DFT results

high-temperature clinoenstatite (MgSiO₃)
functional: rigid-ion Morse (force field)
volume per atom: 11.0 Å³ per atom
observed: MgSiO3 (Pbca): volume = 10.42 Å³/atom (diffraction)